DFT results

cubic ordered Al<sub>0.75</sub>In<sub>0.25</sub>As [P-43m, cubic], keeping the InGa<sub>3</sub>As<sub>4</sub> lattice; r2SCAN+D4 (remark: without LO-TO splitting); highest zone-center phonon: 373 cm⁻¹
monoclinic HfZrNb<sub>2</sub>O<sub>8</sub> [Pm, monoclinic]; DFT-PBE (remark: doubtful: it includes the strain energy of another functional's geometry); formation energy: -2.9 eV per atom
monoclinic HfZr<sub>2</sub>CN<sub>2</sub> [C2, monoclinic], +3.6% strain along the [010] axis, no transverse cell relaxation; DFT-PBE; density of states within about 0.4 eV of the Fermi level: 0.281 states/eV per atom; energy relative to the unstrained cell: 20.39 meV/atom; uniaxial stress, positive in tension: 14.35 GPa
cubic HfVSi [F-43m, cubic]; DFT-PBE; density of states within about 0.2 eV of the Fermi level: 1.202 states/eV per atom; mean Fermi velocity: 2.924 10⁵ m/s; spin polarisation near the Fermi level: 15.67 %; largest spin moment on one atom: 2.335 μB; Drude plasma energy (mean over directions): 4.276 eV; resistivity times mean free path, ρλ (mean over directions): 9.319 10⁻¹⁶ Ω m²
hexagonal calcium telluride (CaTe) [P6<sub>3</sub>/mmc, hexagonal]; DFT-PBEsol; density: 4.417 g/cm³; mean distance to the nearest neighbour: 3.161 Å; lattice constant a: 4.391 Å; lattice constant c: 7.553 Å; mean distance from the Ca site to its 8 nearest neighbours: 3.315 Å; vs expt.: CaTe (B1, Fm-3m): density = 4.33 g/cm³
cubic CrNbN<sub>2</sub> [Fd-3m, cubic]; PET-OMat-S (machine-learned potential); bulk modulus: 300 GPa
WMo5 [P2/m], -1% uniaxial strain along [100]; DFT-PBE; calculated band gap: 0.0 eV
trigonal Ba<sub>3</sub>SnTa<sub>2</sub>O<sub>9</sub> [P-3m1, trigonal]; DFT (LDA); hole mass (harmonic mean over directions): 0.511 m_e
rhombohedral BiSbTe<sub>3</sub> [R3m, rhombohedral]; PBE+D3(BJ) (remark: without LO-TO splitting); highest zone-center phonon: 159 cm⁻¹; vs expt.: BiSbTe3 (alloy, R-3m): highest zone-centre phonon = 155.5 cm⁻¹ (Raman)
trigonal Hf<sub>2</sub>ZrO<sub>6</sub> [P-3m1, trigonal]; DFT-PBE (remark: doubtful: it includes the strain energy of another functional's geometry); formation energy: -3.4 eV per atom
trigonal Li<sub>13</sub>Al<sub>5</sub> [P-3m1, trigonal]; DFT-PBE; density of states within about 0.4 eV of the Fermi level: 0.363 states/eV per atom
Sn3HfF10 [Pmmm], at 12 GPa; PBE0@PBE; calculated smallest direct gap: 4.007 eV
tetragonal CSi<sub>3</sub> [P-4m2, tetragonal], under an applied pressure of 9 GPa; DFT-PBE; volume: 14 Å³ per atom
orthorhombic Ru<sub>11</sub>Rh [Pmm2, orthorhombic]; rVV10; calculated band gap: 0.0 eV
tetragonal AgCuCl<sub>2</sub> [P-4m2, tetragonal]; r2SCAN+D3(BJ); hole mass (harmonic mean over directions): 2.777 m_e
monoclinic In<sub>2</sub>AlGaN<sub>4</sub> [Cm, monoclinic], +1% (100) biaxial strain, out-of-plane dimension fixed; HSE06@PBE; calculated smallest direct gap: 1.768 eV
NaBiZr2O6 [R3], -2% biaxial strain in the (10-10) plane; DFT (r2SCAN); lowest optical phonon at the zone centre (negative if imaginary): 113.2 cm⁻¹; mean electronic relative permittivity: 4.845; long-wavelength refractive index (mean over directions): 2.201
tetragonal SrNbRu<sub>2</sub>Si<sub>2</sub> [P4mm, tetragonal]; DFT-PBE; density: 6.046 g/cm³; mean distance to the nearest neighbour: 2.597 Å; lattice constant a: 4.092 Å; lattice constant c: 7.197 Å; mean distance from the Nb site to its 9 nearest neighbours: 2.810 Å
Nb [Im-3m]; PW91; volume: 18 Å³ per atom; vs expt.: volume = 18.07 Å³/atom (diffraction)
cubic VFe [Pm-3m, cubic]; DFT-PBEsol; elastic constant C12: 205.6 GPa; elastic constant C44: 75.89 GPa; largest spin moment on one atom: 0.924 μB; Poisson's ratio (Hill average): 0.380; longitudinal speed of sound in a polycrystal: 6.405 km/s; transverse speed of sound in a polycrystal: 2.821 km/s; vs expt.: ordered moment = 1.14 μB (CsCl type, ordered, for Fe, approximate, derived from sublattice moments of 80% ordered sample)
Y3Sc3InN7 [R3m]; PET-OMat-S (machine-learned potential); formation energy: -1.5 eV per atom
tetragonal BeCdSi<sub>2</sub>P<sub>4</sub> [I-4, tetragonal], under an applied pressure of 12 GPa; DFT-PBE; volume: 17 Å³ per atom
trigonal ordered HfS<sub>1.5</sub>Se<sub>0.5</sub> [P3m1, trigonal]; PBE+D3(BJ); volume: 22 Å³ per atom
hexagonal YbMg<sub>2</sub> [P6<sub>3</sub>/mmc, hexagonal]; DFT-PBEsol; density: 4.505 g/cm³; mean distance to the nearest neighbour: 3.212 Å; mean distance from the Yb site to its 16 nearest neighbours: 3.636 Å